In experiments on FeGe (hexagonal B35 (CoSn-type) kagome, undistorted 1x1x1, P6/mmm), a = 4.995, c = 4.053 Å (single crystal, 300 K, single-crystal X-ray diffraction). With DFT (r2SCAN), we obtain for hexagonal FeGe (space group P6/mmm) (+1.5% biaxial strain in the (10-10) plane) a lattice parameter c of 4.172 angstrom, a ρ of 7.069 g/cm3, a mean nearest-neighbour distance of 2.504 angstrom, a minimum first-shell coordination distance d_min of Ge of 2.490 angstrom, a longest Ge–X distance (X = first-shell neighbor) of 2.540 angstrom and a strain perpendicular to the (10-10) plane of -0.682 %.
Calculations on antiperovskite Ca3SnO (space group Pm-3m, #221) (biaxially strained by -0.75% in the (111) plane) with DFT (PBEsol) yield an E_strained − E_unstrained of 1.146 meV per atom and an average in-plane normal stress (+ tensile, − compressive) of -1.142 GPa.
Calculations on ScCo4Zn (space group F-43m) (+1.5% uniaxial strain along [111]) with PET-OMat-S (machine-learned potential) yield an E_strained − E_unstrained of 1.331 meV per atom and a σ_uniaxial (tensile > 0) of 2.207 GPa.
With DFT (PBEsol), we obtain for L10 PdCu (space group P4/mmm, #123) a density of states N(E) averaged over approximately EF ± 0.2 eV of 0.984 states/eV per atom and an average Fermi velocity of 3.056 10⁵ m/s.
With DFT (PBEsol), we obtain for Ag2 Be1 Ge1 Se1 Te3 (space group P1, #1) (+3% biaxial (001) strain at constant perpendicular cell length) a calculated energy band gap of 0.24 eV.
With SCAN+rVV10, we obtain for O16 Se3 Te5 (space group Pm, #6) a V/N of 15.0 Å³ per atom.
With HISS, we obtain for Al1 As5 Ga2 In2 (space group Imm2, #44) a calculated energy band gap of 1.35 eV.
Calculations on O2 Pb1 V1 (space group R-3m, #166) with DFT (r2SCAN) yield a largest on-site spin moment of 1.580 μ_B.
Calculations on Si1 Zn2 (space group Fm-3m, #225) with OFR2 yield a formation energy from the elements of 0.12 eV per atom.
With r2SCAN+D3(BJ), we obtain for LaY2CuO6 (space group Pm) an ε∞ (isotropic average) of 5.255 and a zero-frequency electronic refractive index (directional average) of 2.292.
Calculations on Cs1 I3 Pd1 (space group C2/m, #12) with hybrid DFT (HSE06) yield a lowest zone-center optical phonon frequency (negative if imaginary) of 16.67 cm⁻¹.
Calculations on Mg1 Rb1 Sb1 (space group P4/nmm, #129) with DFT (PBEsol) yield a V/N of 33.2 Å³ per atom.
With DFT-LDA, we obtain for S1 Se2 Sn2 Te1 Zn2 (space group Pmm2, #25) a density of states N(E) averaged over approximately EF ± 0.2 eV of 0.261 states/eV per atom.
Calculations on Cr1 Ir1 Ta2 (space group P4/mmm, #123) (at a pressure of 4 GPa) with DFT-LDA yield a density of states N(E) averaged over approximately EF ± 0.2 eV of 0.628 states/eV per atom and an average Fermi velocity of 4.045 10⁵ m/s.
Calculations on Ba2 Er2 O5 (space group C2/m, #12) (biaxially strained by +2.25% in the (010) plane) with DFT (PBEsol) yield a length of lattice vector a of 12.45 angstrom, a lattice parameter b of 4.135 angstrom, a lattice parameter c of 7.144 angstrom, a ρ of 7.460 g/cm3, a mean nearest-neighbour distance of 2.326 angstrom and a minimum first-shell coordination distance d_min of O of 2.188 angstrom.
Calculations on NiAs-type NbS (-1% uniaxial deformation along [1-100]) with HISS yield a calculated energy band gap of 0.00 eV.